[DFT (PBE)] InGa5AlSb7 [No. 160]: V/N = 31 Å3/atom
[DFT (PBEsol)] Ti2CrMoAl12 [No. 123], [100] axis strained uniaxially by +0.75%: V/N = 15 Å3/atom
[DFT (r2SCAN)] MnSb2Se4 [C2/m], no spin (remark: doubtful: it includes the strain energy of another functional's geometry): energy relative to the FM-initialized state = 2700 meV per Mn atom
[GFN1-xTB (tight binding)] α-titanium monoxide, biaxial ε_∥ = +1%, (001) plane (remark: doubtful: it relaxed to a cell whose proportions differ from the given one's by over 8%): V/N = 11 Å3/atom [experiment: unstrained TiO (C2/m): volume = 10.80 Å³/atom (diffraction)]
[DFT-LDA] Ti4TaW3C4 [No. 8] (remark: doubtful: it includes the strain energy of another functional's geometry): formation energy per atom = -0.5 eV/atom
[DFT (PBEsol)] Co2Ni3Si10 [No. 71] (remark: doubtful: the average over energy may be far from the value at the Fermi level itself, and can even change the other way): average DOS within approximately ±0.4 eV of the Fermi level = 0.169 states/eV per atom
[PBE+D3] cinnabar mercury telluride, biaxial ε_∥ = +1.5%, (0001) plane: V/N = 31 Å3/atom [experiment: unstrained HgTe (F-43m): volume = 33.50 Å³/atom (diffraction)]
[DFT (r2SCAN)] rocksalt potassium bromide [No. 225]: mass per unit volume = 2.739 g cm⁻³, mean NN distance = 3.304 Å, cell length a = 6.608 Å, avg. NN distance at the Br site (6 neighbors) = 3.304 Å [experiment: density = 2.75 g/cm³ (cubic, specific gravity), a = 6.59 Å (rock salt, single crystal, X-ray diffraction)]
[DFT (PBEsol)] YGa5N6 [No. 10]: avg. NN distance at the Ga site (6 neighbors) = 2.154 Å
[DFT (PBEsol)] Sc4InN5 [R-3m], +0.75% biaxial strain in the (0001) plane: strain energy E_s = 1.767 meV per atom, average in-plane stress (σ_xx + σ_yy)/2 (tensile > 0) = 3.470 GPa
[DFT (PBEsol)] Ga3N2Sb [No. 156]: formation energy per atom = -0.3 eV/atom
[DFT (PBE)] ScGa2AlN4 [P-42m]: average electron effective mass = 0.26 m₀